DFT results

Experiment gives BaTiO3 (P4mm) a volume of 12.86 Å³/atom (diffraction).
Task: estimate the GGA-PBEsol result for tetragonal barium titanate.
Answer: V/N 12.7 Å3/atom

Measurements on unstrained SrSnO3 (Pnma) find a volume of 13.13 Å³/atom (diffraction).
Q: What does rigid-ion Morse (force field) give for SrSnO3 (strontium stannate) in P4/mbm (-1.5% biaxial strain in the (001) plane)?
A: The V/N is 13.1 Å3/atom.